DFT-r2SCAN run on Mo6S8Sn (space group P2/m) (remark: the magnetic order is undecided) finished: maximum on-site magnetic moment = 0.22 μB, spontaneous magnetization = 0.00 T, unsigned degree of spin polarisation at E_F = 5 %, magnetic energy difference ΔE = E_other − E_FM (lowest-energy other order) = 0.0 meV per magnetic atom
DFT-HSE06 run on uranyl metavanadate (space group C2/m) finished: computed electronic band gap = 3.4 eV
DFT-r2SCAN run on Hf2ZrBe4H (space group Imm2), (001) surface, another cut finished: E_surf = 2.0 J/m^2
r2SCAN, with faces that a learned potential relaxed and DFT didn't run on CuMoNbS4 (space group Pm), face: (0 0 1) finished: 5 nm particle formation energy from slabs optimized with a machine learning potential rather than DFT = -0.815 eV/atom
DFT-r2SCAN run on thulium orthoborate (space group Cmcm) finished: ρ_calc = 7.26 g/cm^3, ΔE vs. competing phases = -54 meV per atom
DFT-r2SCAN run on yttrium oxytungstate (space group Ccce) finished: mean atomic volume = 13 A^3/atom; vs experiment: Y2WO6 (P212121): volume 12.98 Å³/atom (diffraction)
DFT-r2SCAN run on Cu2GdLiP2 (space group P-3m1) (remark: the magnetic order is undecided) finished: maximum on-site magnetic moment = 7.01 μB, spontaneous magnetization = 0.90 T, unsigned degree of spin polarisation at E_F = 61 %, magnetic energy difference ΔE = E_other − E_FM (lowest-energy other order) = 2 meV per magnetic atom
r2SCAN+rVV10 run on ordered Cs0.5K0.5MgCl3 (space group P-6m2) finished: mean atomic volume = 26 A^3/atom